Relaxed structures from a DFT study of Sn on Si's site in Si3N4 (P31c)

They can include metastable forms and reference structures, such as a clean host or a free molecule. Learned potentials proposed many of the starting structures, and made any amorphous part.

A periodic cell (N48Si35Sn, charge -4), relaxed in r2SCAN with forces of up to 0.25 eV/Å left:
84
Lattice="3.8763 -6.7139 5.6197 -7.7525 0 5.6197 -3.8763 -6.7139 -5.6197" pbc="T T T"
N -3.731 -6.844 -4.129
Si -5.478 -7.048 -3.874
N -2.637 -8.855 -2.614
N -2.618 -4.559 -2.628
N -6.58 -7.087 -2.447
N -1.769 -11.203 -1.389
Si -5.514 -6.008 -1.424
N -4.976 -9.347 -1.286
N -8.855 -6.509 -1.285
N -1.019 -6.367 -1.289
N -1.162 -2.586 -1.283
Si -3.539 -8.338 -1.2
N -3.883 -6.655 -1.222
Si -2.574 -5.547 -1.205
N -5.786 -4.281 -1.12
Si -7.899 -7.257 -0.051
Si -6.123 -9.575 -0.009
Si -0.232 -7.278 -0.01
Si -5.286 -3.201 0.033
Si -2.301 -2.817 0.026
N -2.66 -8.58 0.172
N -6.283 -6.695 0.156
N -2.67 -4.526 0.203
Sn -1.311 -10.246 0.43
N -5.54 -8.995 1.532
N -8.684 -7.079 1.524
N -1.036 -6.986 1.534
N -1.663 -2.245 1.522
Si 0.236 -11.814 1.606
Si -10.223 -7.893 1.598
Si -2.599 -7.777 1.639
Si -5.5 -7.233 1.586
Si -3.568 -4.94 1.63
N -5.018 -3.991 1.568
N -3.895 -6.613 1.67
N -0.016 -4.46 2.424
N -1.32 -12.084 2.502
N -7.733 -4.455 2.506
N -3.931 -11.247 2.558
Si -4.139 -12.954 2.847
Si -2.293 -10.587 2.769
Si -5.206 -10.139 2.825
Si -7.96 -6.156 2.796
Si -0.223 -6.139 2.791
Si -6.178 -3.781 2.813
Si 1.558 -3.82 2.792
Si -9.102 -3.423 2.794
Si -1.34 -3.381 2.769
N -6.528 -11.273 3.05
N -2.756 -8.775 3.023
N 1.379 -6.759 3.017
N -6.312 -6.662 3.013
N -2.627 -4.548 3.022
N -6.564 -2.102 3.019
N -5.023 -9.27 4.324
N -1.025 -6.357 4.336
N -5.539 -4.376 4.318
Si -3.571 -8.36 4.438
Si 2.231 -6.154 4.426
Si -5.51 -6.106 4.445
Si -2.556 -5.542 4.445
Si -6.41 -12.28 4.486
N -3.88 -6.647 4.484
Si -7.431 -1.672 4.466
N -7.617 -8.897 5.294
N -0.023 -8.908 5.324
N -3.827 -2.248 5.298
Si -6.111 -9.628 5.62
Si -0.226 -7.22 5.632
Si -5.173 -3.271 5.591
N -6.339 -6.651 5.844
N 1.409 -6.707 5.834
N -2.647 -4.549 5.846
N -6.459 -2.164 5.793
N -6.216 -11.321 5.86
N -2.662 -8.734 5.851
N -5.492 -8.994 7.141
N -1.093 -6.964 7.122
N -5.027 -4.068 7.129
Si -5.524 -7.268 7.244
Si -2.598 -7.78 7.265
N -3.904 -6.658 7.277
Si -3.557 -4.968 7.28
N -3.877 -6.693 10.045

A periodic cell (N48Si35Sn, charge -3, atomic moments summing to 0.5 μB), relaxed in r2SCAN with forces of up to 0.22 eV/Å left:
84
Lattice="3.8763 -6.7139 5.6197 -7.7525 0 5.6197 -3.8763 -6.7139 -5.6197" pbc="T T T"
N -3.736 -6.836 -4.109
Si -5.485 -7.055 -3.883
N -2.632 -8.857 -2.606
N -2.609 -4.55 -2.608
N -6.566 -7.048 -2.449
N -1.727 -11.22 -1.412
Si -5.507 -6.019 -1.399
N -4.987 -9.339 -1.292
N -8.844 -6.445 -1.263
N -1.015 -6.356 -1.289
N -1.161 -2.589 -1.279
Si -3.553 -8.34 -1.209
N -3.873 -6.651 -1.22
Si -2.562 -5.542 -1.184
N -5.784 -4.294 -1.106
Si -6.132 -9.573 -0.014
Si -7.901 -7.247 -0.044
Si -0.214 -7.246 -0.017
Si -5.274 -3.208 0.047
Si -2.299 -2.819 0.031
N -2.706 -8.608 0.19
N -6.278 -6.699 0.16
N -2.665 -4.526 0.216
Sn -1.345 -10.173 0.331
N -5.546 -8.999 1.531
N -8.693 -7.064 1.524
N -1.035 -6.991 1.523
N -1.664 -2.238 1.527
Si -10.222 -7.895 1.603
Si -2.596 -7.775 1.642
Si -5.5 -7.239 1.59
Si -3.564 -4.947 1.64
N -5.013 -4.002 1.574
Si 0.26 -11.825 1.678
N -3.89 -6.625 1.675
N -0.012 -4.463 2.434
N -1.303 -12.034 2.475
N -3.916 -11.234 2.522
N -7.732 -4.453 2.497
Si -4.14 -12.938 2.845
Si -2.3 -10.598 2.815
Si -5.211 -10.145 2.814
Si -7.955 -6.152 2.795
Si -0.227 -6.144 2.79
Si -6.174 -3.785 2.815
Si 1.564 -3.825 2.779
Si -9.091 -3.416 2.799
Si -1.341 -3.383 2.769
N -6.526 -11.278 3.046
N -2.711 -8.808 3.017
N 1.375 -6.768 3.009
N -6.311 -6.667 3.015
N -2.62 -4.556 3.025
N -6.56 -2.105 3.023
N -5.004 -9.313 4.334
N -1.024 -6.367 4.336
N -5.531 -4.381 4.317
Si -3.555 -8.384 4.44
Si 2.223 -6.178 4.41
Si -5.496 -6.11 4.438
Si -2.551 -5.551 4.446
Si -6.445 -12.283 4.479
N -3.868 -6.672 4.47
Si -7.431 -1.684 4.468
N -7.624 -8.865 5.249
N -0.019 -8.913 5.327
N -3.833 -2.235 5.293
Si -6.134 -9.605 5.614
Si -0.226 -7.224 5.634
Si -5.172 -3.269 5.587
N 1.41 -6.704 5.832
N -6.326 -6.647 5.841
N -2.65 -4.55 5.843
N -6.459 -2.159 5.798
N -6.402 -11.299 5.871
N -2.652 -8.744 5.856
N -5.504 -9 7.135
N -1.088 -6.966 7.13
N -5.023 -4.068 7.122
Si -5.518 -7.271 7.239
Si -2.592 -7.784 7.269
N -3.9 -6.664 7.276
Si -3.558 -4.973 7.273
N -3.884 -6.709 10.048

A periodic cell (N48Si35Sn, charge -3, atomic moments summing to 0.5 μB), relaxed in r2SCAN with forces of up to 0.37 eV/Å left:
84
Lattice="3.8763 -6.7139 5.6197 -7.7525 0 5.6197 -3.8763 -6.7139 -5.6197" pbc="T T T"
N -3.857 -6.697 -4.015
N -2.641 -8.789 -2.638
N -6.326 -6.696 -2.596
N -2.631 -4.57 -2.619
N -1.425 -11.329 -1.471
N -5.119 -9.211 -1.332
N -8.778 -6.409 -1.258
N -1.017 -6.337 -1.281
N -1.13 -2.647 -1.294
Si -3.515 -8.427 -1.181
N -3.866 -6.681 -1.214
Si -5.478 -6.131 -1.171
Si -2.56 -5.565 -1.195
N -5.571 -4.392 -1.167
Sn -2.93 -10.775 0.049
Si -6.171 -9.576 -0.009
Si -0.221 -7.304 -0.031
Si -7.951 -7.248 0.003
Si -5.216 -3.249 0.049
Si -2.285 -2.875 -0.008
N -6.302 -6.738 0.219
N -2.67 -4.559 0.212
N -2.758 -8.652 0.28
N -8.751 -6.993 1.522
N -1.024 -6.972 1.52
N -1.656 -2.319 1.521
Si 0.242 -11.67 1.611
N -5.573 -9.023 1.555
Si -10.292 -7.801 1.612
N -5.003 -4.058 1.568
Si -1.594 -0.576 1.635
N -1.243 -10.916 1.675
Si -2.537 -7.797 1.665
Si -5.481 -7.278 1.655
N -3.876 -6.659 1.718
Si -3.54 -4.988 1.654
N -7.731 -4.461 2.476
N 0.031 -4.474 2.513
N -3.855 -11.148 2.693
Si -0.194 -6.17 2.79
Si -7.966 -6.147 2.817
Si -6.165 -3.818 2.814
Si -9.105 -3.436 2.762
Si -1.314 -3.426 2.817
Si -4.084 -12.846 2.851
Si -2.25 -10.5 2.922
Si -5.226 -10.129 2.865
Si 1.615 -3.786 2.932
N -6.463 -11.333 3.016
N 1.383 -6.855 3.014
N -6.312 -6.652 3.027
N -2.607 -4.578 3.035
N -6.504 -2.134 3.019
N -2.632 -8.804 3.081
N -1.035 -6.434 4.324
Si 2.328 -6.252 4.337
N -5.55 -4.374 4.346
N -5.018 -9.304 4.366
Si -7.398 -1.747 4.446
Si -6.455 -12.29 4.471
Si -3.562 -8.396 4.479
N -3.871 -6.69 4.487
Si -5.506 -6.11 4.474
Si -2.545 -5.579 4.454
N -7.683 -8.842 5.143
N 0.007 -8.942 5.326
N -3.873 -2.219 5.315
Si -6.289 -9.565 5.578
Si -0.193 -7.243 5.611
Si -5.209 -3.265 5.645
N -6.532 -11.284 5.845
N 1.497 -6.836 5.774
N -2.679 -4.556 5.832
N -6.487 -2.121 5.834
N -2.612 -8.793 5.866
N -6.329 -6.623 5.87
N -5.534 -9.03 7.108
Si -5.517 -7.306 7.222
N -0.999 -6.974 7.157
N -5.024 -4.047 7.165
Si -2.542 -7.797 7.277
N -3.876 -6.694 7.278
Si -3.581 -4.978 7.284
N -3.804 -6.795 10.052

A periodic cell (N96Si71Sn, charge -4), relaxed in r2SCAN:
168
Lattice="0 13.4278 0 11.6288 6.7139 0 -3.8763 6.7139 -11.2395" pbc="T T T"
Si 3.674 12.892 -11.221
Si 1.621 17.236 -11.23
Si 7.53 19.534 -11.232
Si 2.534 23.597 -11.232
Si 5.476 24.015 -11.2
N -2.566 17.938 -11.067
N 5.066 18.236 -11.053
N -2.314 8.781 -11.016
N 1.233 11.3 -11.024
N 5.307 13.403 -11.022
N -2.46 13.456 -11
N 1.231 15.551 -11.011
N 1.449 20.098 -11.044
N 5.085 22.304 -11.025
Sn 6.447 16.583 -10.802
N 2.72 9.362 -9.698
N -1.633 11.116 -9.713
N 2.786 13.128 -9.737
N 7.894 13.242 -9.739
N -1.145 16.018 -9.72
N 2.192 17.816 -9.685
N -0.943 19.736 -9.714
N 6.723 19.818 -9.686
N 6.096 24.574 -9.702
Si 1.292 12.296 -9.609
Si -1.642 12.842 -9.603
N -0.013 13.424 -9.587
Si 7.983 14.985 -9.629
Si 0.33 15.116 -9.586
Si -2.479 18.911 -9.632
Si 5.15 19.027 -9.578
Si 2.259 19.559 -9.596
N 3.854 20.199 -9.565
Si 4.193 21.871 -9.595
Si 6.145 13.063 -9.477
N 0.013 8.929 -8.744
N 6.439 14.728 -8.72
N 3.821 15.575 -8.682
N 7.75 22.365 -8.745
Si -1.362 9.951 -8.463
Si 5.461 16.228 -8.452
Si 6.404 23.443 -8.456
Si -0.219 7.238 -8.445
Si 1.566 9.603 -8.431
Si 3.606 13.872 -8.387
Si -2.3 16.277 -8.438
Si 2.547 16.671 -8.4
Si 7.518 20.683 -8.431
N -2.621 8.808 -8.25
N 1.194 11.286 -8.216
N -2.467 13.434 -8.208
N 1.205 15.554 -8.183
N -2.609 17.954 -8.205
N 4.957 18.036 -8.194
N 1.428 20.157 -8.207
N 5.127 22.268 -8.207
N 5.028 13.012 -8.055
Si 6.1 14.084 -7.035
N -1.03 7.011 -6.909
N 2.174 9.034 -6.895
N -1.176 10.787 -6.914
N 6.63 10.765 -6.892
N 2.751 13.684 -6.874
N -1.692 15.714 -6.896
N 2.687 17.52 -6.867
N 6.718 20.454 -6.887
Si 2.238 7.301 -6.784
Si 0.294 11.71 -6.794
Si 8.075 11.728 -6.815
N -0.033 13.408 -6.78
N 7.751 13.402 -6.801
Si -1.653 13.985 -6.785
Si 1.276 14.543 -6.773
Si 9.041 14.537 -6.831
Si 4.16 18.451 -6.771
Si 5.186 21.275 -6.785
N 5.835 15.812 -6.723
N 3.858 20.171 -6.737
N 3.876 11.173 -5.915
N -0.01 17.901 -5.93
N 7.723 17.897 -5.902
Si 3.697 12.882 -5.665
Si -0.234 6.162 -5.626
Si 2.524 10.161 -5.623
Si 5.463 10.55 -5.632
Si -1.359 16.859 -5.629
Si 6.332 16.885 -5.567
Si 1.552 17.239 -5.61
Si 9.302 17.231 -5.64
Si 7.508 19.583 -5.611
N 5.321 13.418 -5.455
N 1.41 6.694 -5.398
N 5.089 8.857 -5.394
N 1.227 11.297 -5.407
N 9.004 11.31 -5.419
N 8.954 15.549 -5.423
N 1.177 15.558 -5.39
N 5.096 18.092 -5.364
N 9.158 20.101 -5.4
N -1.171 2.616 -4.101
N -1.029 6.408 -4.089
N 2.71 9.326 -4.099
N 6.07 11.127 -4.097
N 2.862 13.112 -4.117
N 2.175 17.823 -4.084
N 9.955 17.8 -4.114
N 6.714 19.857 -4.079
Si 2.235 6.131 -3.973
Si 4.189 8.427 -3.974
Si 1.329 12.304 -3.991
Si 9.059 12.305 -3.999
Si 6.123 12.88 -4.048
N -0.007 13.413 -3.986
N 7.761 13.438 -4.002
Si 0.296 15.121 -3.957
Si 8.068 15.135 -3.99
N 6.617 16.087 -4.03
Si 5.186 19.052 -3.956
Si 9.993 19.532 -3.985
N 3.859 6.731 -3.942
N 7.736 8.944 -3.182
N 0.007 8.94 -3.118
N 3.885 15.667 -3.119
Si -0.23 7.253 -2.795
Si 7.551 7.263 -2.809
Si 1.576 9.595 -2.819
Si 9.306 9.601 -2.816
Si 6.412 9.996 -2.826
Si 3.672 13.959 -2.843
Si 5.452 16.329 -2.789
Si 2.526 16.695 -2.806
Si 10.289 16.702 -2.81
N 1.415 6.723 -2.587
N 5.12 8.84 -2.588
N 1.213 11.279 -2.611
N 8.936 11.293 -2.627
N 5.32 13.461 -2.626
N 1.266 15.517 -2.599
N 9.017 15.542 -2.604
N 5.105 18.022 -2.584
N 9.158 20.076 -2.601
N 9.871 8.927 -1.385
N 2.748 4.121 -1.312
N 6.735 7.025 -1.281
N 2.227 8.998 -1.314
N 6.612 10.804 -1.29
N 2.879 13.633 -1.333
N 10.606 13.739 -1.264
N 6.044 15.755 -1.256
N 10.483 17.528 -1.282
Si 4.2 5.017 -1.173
N 3.889 6.717 -1.155
Si 2.246 7.271 -1.16
Si 10.014 7.258 -1.185
Si 5.208 7.838 -1.166
Si 0.343 11.721 -1.16
Si 8.077 11.767 -1.186
N 0.039 13.418 -1.201
N 7.741 13.478 -1.231
Si 6.125 14.019 -1.193
Si 9.075 14.563 -1.164
Si 1.389 14.535 -1.147
N 0.133 4.491 -0.334
N 3.926 11.145 -0.337
N 7.757 17.914 -0.31
Si 1.641 3.761 -0.004
Si 2.582 10.102 -0.032
Si 3.693 12.833 -0.03

A periodic cell (N48Si35Sn, charge -4), relaxed in HSE06 with forces of up to 0.14 eV/Å left:
84
Lattice="3.8763 -6.7139 5.6197 -7.7525 0 5.6197 -3.8763 -6.7139 -5.6197" pbc="T T T"
N -3.728 -6.845 -4.132
Si -5.476 -7.036 -3.869
N -2.641 -8.86 -2.618
N -2.614 -4.565 -2.631
N -6.576 -7.086 -2.448
N -1.766 -11.2 -1.383
Si -5.518 -6.002 -1.434
N -4.98 -9.34 -1.289
N -8.859 -6.512 -1.286
N -1.023 -6.374 -1.291
N -1.163 -2.586 -1.282
Si -3.542 -8.333 -1.207
N -3.887 -6.649 -1.227
Si -2.574 -5.546 -1.203
N -5.775 -4.276 -1.126
Si -7.896 -7.258 -0.054
Si -6.123 -9.568 -0.008
Si -0.237 -7.281 -0.009
Si -5.28 -3.2 0.035
Si -2.298 -2.811 0.032
N -2.662 -8.58 0.166
N -6.28 -6.697 0.151
N -2.672 -4.519 0.201
Sn -1.318 -10.242 0.42
N -5.538 -8.996 1.534
N -8.683 -7.077 1.517
N -1.037 -6.987 1.535
N -1.66 -2.238 1.524
Si 0.236 -11.816 1.607
Si -10.22 -7.897 1.595
Si -2.602 -7.779 1.635
Si -5.502 -7.232 1.582
Si -3.563 -4.94 1.63
N -5.016 -3.992 1.571
N -3.895 -6.614 1.667
N -0.017 -4.462 2.432
N -1.316 -12.077 2.498
N -7.735 -4.458 2.511
N -3.924 -11.248 2.567
Si -2.291 -10.586 2.765
Si -5.197 -10.138 2.828
Si -7.966 -6.156 2.796
Si -0.228 -6.138 2.795
Si -6.181 -3.788 2.814
Si 1.556 -3.826 2.793
Si -9.1 -3.425 2.796
Si -1.335 -3.375 2.767
Si -4.134 -12.954 2.852
N -6.518 -11.276 3.045
N -2.76 -8.775 3.02
N 1.38 -6.75 3.017
N -6.316 -6.659 3.01
N -2.617 -4.549 3.021
N -6.57 -2.109 3.017
N -5.028 -9.268 4.329
N -1.027 -6.361 4.34
N -5.539 -4.382 4.318
Si -3.573 -8.361 4.435
Si 2.231 -6.153 4.429
Si -5.512 -6.112 4.444
Si -2.556 -5.541 4.445
Si -6.41 -12.277 4.486
N -3.88 -6.647 4.485
Si -7.432 -1.672 4.464
N -7.632 -8.904 5.312
N -0.02 -8.906 5.332
N -3.827 -2.248 5.302
Si -6.12 -9.629 5.624
Si -0.226 -7.221 5.638
Si -5.169 -3.277 5.591
N -2.658 -8.732 5.848
N -6.344 -6.656 5.843
N 1.41 -6.708 5.84
N -2.65 -4.543 5.844
N -6.452 -2.164 5.787
N -6.215 -11.32 5.857
N -5.496 -8.994 7.144
N -1.094 -6.963 7.128
N -5.028 -4.076 7.128
Si -5.527 -7.268 7.243
Si -2.599 -7.782 7.265
N -3.906 -6.66 7.278
Si -3.554 -4.971 7.279
N -3.877 -6.692 10.046

A periodic cell (N48Si35Sn, charge -3, net moment 1 μB), relaxed in HSE06:
84
Lattice="3.8763 -6.7139 5.6197 -7.7525 0 5.6197 -3.8763 -6.7139 -5.6197" pbc="T T T"
N -3.855 -6.698 -4.017
N -2.644 -8.796 -2.64
N -6.329 -6.69 -2.598
N -2.623 -4.576 -2.624
N -1.442 -11.327 -1.465
N -5.119 -9.206 -1.331
N -8.783 -6.418 -1.261
N -1.019 -6.341 -1.277
N -1.132 -2.644 -1.296
Si -3.515 -8.423 -1.183
N -3.866 -6.675 -1.216
Si -5.48 -6.131 -1.173
Si -2.559 -5.561 -1.194
N -5.572 -4.392 -1.168
Si -6.165 -9.572 -0.004
Si -7.954 -7.251 0.004
Si -0.223 -7.306 -0.027
Si -5.21 -3.25 0.048
Si -2.283 -2.866 -0.006
Sn -2.95 -10.785 0.059
N -6.303 -6.744 0.217
N -2.673 -4.55 0.211
N -2.748 -8.649 0.273
N -8.752 -6.991 1.522
N -1.024 -6.967 1.524
N -1.656 -2.315 1.525
Si 0.241 -11.67 1.611
N -5.565 -9.02 1.557
Si -10.292 -7.803 1.612
N -5.001 -4.057 1.568
Si -1.595 -0.571 1.633
N -1.246 -10.919 1.671
Si -2.536 -7.794 1.663
Si -5.48 -7.276 1.656
N -3.876 -6.656 1.717
Si -3.536 -4.986 1.655
N -7.731 -4.462 2.481
N 0.032 -4.47 2.522
N -3.858 -11.152 2.698
Si -4.089 -12.847 2.849
Si -0.194 -6.165 2.793
Si -7.97 -6.145 2.822
Si -6.164 -3.825 2.815
Si -9.101 -3.436 2.762
Si -1.31 -3.422 2.821
Si -2.253 -10.508 2.919
Si -5.222 -10.127 2.867
Si 1.615 -3.792 2.923
N -6.459 -11.333 3.015
N 1.382 -6.855 3.009
N -6.314 -6.646 3.026
N -2.599 -4.579 3.036
N -6.509 -2.141 3.013
N -2.639 -8.809 3.075
N -1.032 -6.429 4.327
Si 2.325 -6.255 4.331
N -5.545 -4.375 4.344
N -5.019 -9.303 4.369
Si -7.396 -1.75 4.444
Si -6.456 -12.291 4.469
Si -3.561 -8.395 4.475
N -3.869 -6.688 4.486
Si -5.506 -6.113 4.475
Si -2.544 -5.576 4.458
N -7.686 -8.844 5.157
N 0.009 -8.938 5.331
N -3.868 -2.221 5.323
Si -6.291 -9.565 5.579
Si -0.195 -7.242 5.614
Si -5.2 -3.269 5.643
N -6.536 -11.285 5.842
N 1.496 -6.839 5.769
N -2.679 -4.552 5.834
N -6.476 -2.119 5.83
N -2.605 -8.79 5.86
N -6.332 -6.623 5.87
N -5.532 -9.033 7.106
Si -5.518 -7.307 7.218
N -1.002 -6.976 7.157
N -5.024 -4.053 7.161
Si -2.545 -7.798 7.275
N -3.877 -6.696 7.277
Si -3.58 -4.981 7.284
N -3.806 -6.798 10.05

A periodic cell (N48Si35Sn, charge -3, net moment 1 μB), relaxed in DD-RSH-CAM:
84
Lattice="3.8763 -6.7139 5.6197 -7.7525 0 5.6197 -3.8763 -6.7139 -5.6197" pbc="T T T"
N -3.856 -6.699 -4.021
N -2.657 -8.801 -2.651
N -6.326 -6.683 -2.602
N -2.611 -4.585 -2.627
N -1.46 -11.337 -1.476
N -5.121 -9.212 -1.329
N -8.783 -6.419 -1.258
N -1.019 -6.345 -1.275
N -1.134 -2.642 -1.291
Si -3.519 -8.423 -1.188
N -3.867 -6.675 -1.221
Si -5.479 -6.13 -1.174
Si -2.559 -5.564 -1.194
N -5.572 -4.39 -1.164
Si -6.165 -9.573 0
Si -7.954 -7.253 0.008
Si -0.217 -7.3 -0.021
Si -2.286 -2.865 -0.002
Sn -2.915 -10.764 0.06
Si -5.21 -3.248 0.051
N -6.302 -6.751 0.212
N -2.683 -4.547 0.206
N -2.748 -8.632 0.266
N -8.752 -6.99 1.525
N -1.024 -6.966 1.528
N -1.658 -2.316 1.529
Si 0.243 -11.673 1.614
N -5.564 -9.021 1.56
Si -10.293 -7.802 1.608
N -5.004 -4.056 1.57
Si -1.595 -0.572 1.631
N -1.242 -10.924 1.689
Si -2.539 -7.789 1.659
Si -5.481 -7.276 1.654
N -3.879 -6.654 1.713
Si -3.54 -4.986 1.653
N -7.73 -4.462 2.497
N 0.025 -4.472 2.53
N -3.859 -11.156 2.708
Si -0.196 -6.165 2.797
Si -7.969 -6.143 2.826
Si -6.166 -3.824 2.818
Si -9.098 -3.436 2.769
Si -1.314 -3.424 2.825
Si -4.088 -12.847 2.853
Si -2.258 -10.512 2.926
Si -5.219 -10.13 2.868
Si 1.606 -3.796 2.914
N -6.456 -11.338 3.01
N 1.383 -6.849 2.998
N -6.312 -6.638 3.021
N -2.596 -4.586 3.03
N -6.521 -2.143 3.007
N -2.65 -8.814 3.065
N -1.03 -6.429 4.331
Si 2.321 -6.261 4.325
N -5.544 -4.373 4.344
N -5.017 -9.304 4.369
Si -7.397 -1.746 4.442
Si -6.457 -12.292 4.465
Si -3.561 -8.394 4.47
N -3.866 -6.688 4.48
Si -5.502 -6.11 4.471
Si -2.543 -5.576 4.456
N -7.674 -8.836 5.18
N 0.008 -8.937 5.346
N -3.866 -2.22 5.338
Si -6.284 -9.565 5.585
Si -0.195 -7.242 5.618
Si -5.198 -3.267 5.643
N -6.548 -11.284 5.836
N 1.497 -6.845 5.765
N -2.688 -4.55 5.829
N -6.467 -2.111 5.821
N -2.599 -8.784 5.853
N -6.323 -6.628 5.863
N -5.527 -9.036 7.111
Si -5.515 -7.309 7.215
N -1.001 -6.979 7.161
N -5.026 -4.054 7.159
Si -2.545 -7.799 7.272
N -3.875 -6.696 7.273
Si -3.581 -4.982 7.281
N -3.809 -6.796 10.045

A periodic cell (N48Si35Sn, charge -4), relaxed in DD-RSH-CAM with forces of up to 0.16 eV/Å left:
84
Lattice="3.8763 -6.7139 5.6197 -7.7525 0 5.6197 -3.8763 -6.7139 -5.6197" pbc="T T T"
N -3.73 -6.843 -4.128
Si -5.477 -7.032 -3.872
N -2.652 -8.864 -2.623
N -2.603 -4.575 -2.633
N -6.575 -7.072 -2.453
N -1.762 -11.203 -1.388
Si -5.513 -6 -1.437
N -4.985 -9.338 -1.287
N -8.856 -6.511 -1.283
N -1.019 -6.376 -1.287
N -1.163 -2.586 -1.278
Si -3.544 -8.333 -1.208
N -3.885 -6.65 -1.231
Si -2.572 -5.549 -1.203
N -5.764 -4.272 -1.129
Si -6.128 -9.567 -0.006
Si -7.899 -7.258 -0.047
Si -0.231 -7.279 -0.004
Si -5.278 -3.2 0.036
Si -2.3 -2.813 0.036
N -6.281 -6.706 0.148
N -2.658 -8.573 0.16
N -2.681 -4.519 0.197
Sn -1.319 -10.238 0.413
N -5.539 -8.998 1.535
N -8.687 -7.072 1.522
N -1.037 -6.987 1.537
N -1.662 -2.243 1.528
Si 0.235 -11.817 1.611
Si -10.225 -7.893 1.595
Si -2.603 -7.78 1.632
Si -5.502 -7.233 1.581
Si -3.567 -4.942 1.628
N -5.019 -3.994 1.572
N -3.896 -6.615 1.663
N -0.018 -4.463 2.447
N -1.313 -12.074 2.501
N -7.734 -4.457 2.524
N -3.926 -11.248 2.581
Si -2.294 -10.59 2.766
Si -5.197 -10.14 2.831
Si -7.965 -6.153 2.8
Si -0.228 -6.139 2.798
Si -6.181 -3.787 2.816
Si 1.554 -3.828 2.793
Si -9.098 -3.427 2.801
Si -1.337 -3.378 2.771
Si -4.137 -12.952 2.856
N -6.513 -11.284 3.035
N -2.771 -8.776 3.015
N 1.383 -6.743 3.009
N -6.313 -6.649 3.005
N -2.613 -4.557 3.015
N -6.578 -2.11 3.011
N -5.028 -9.269 4.331
N -1.026 -6.363 4.343
N -5.539 -4.378 4.321
Si -3.575 -8.36 4.432
Si 2.233 -6.154 4.424
Si -5.509 -6.108 4.441
Si -2.556 -5.544 4.442
Si -6.409 -12.28 4.48
N -3.88 -6.647 4.479
Si -7.432 -1.672 4.461
N -7.627 -8.9 5.328
N -0.018 -8.905 5.346
N -3.829 -2.245 5.315
Si -6.118 -9.628 5.627
Si -0.225 -7.222 5.642
Si -5.17 -3.273 5.594
N -6.227 -11.317 5.845
N -2.651 -8.727 5.841
N -6.336 -6.663 5.838
N 1.412 -6.713 5.832
N -2.66 -4.541 5.836
N -6.446 -2.154 5.783
N -5.494 -8.997 7.147
N -1.092 -6.965 7.132
N -5.03 -4.076 7.128
Si -5.523 -7.271 7.241
Si -2.598 -7.783 7.26
N -3.904 -6.662 7.272
Si -3.556 -4.973 7.273
N -3.876 -6.693 10.042
